MACE-MPA-0+D3(BJ) (machine-learned potential) run on MgAl2O4 spinel in Fd-3m finished: cell volume per atom = 10 Å³/atom [lab value: volume = 9.42 Å³/atom (diffraction)]
DFT-PBEsol run on InGaSc4N6 in Cm finished: direction-averaged hole mass mh (harmonic mean) = 0.397 m0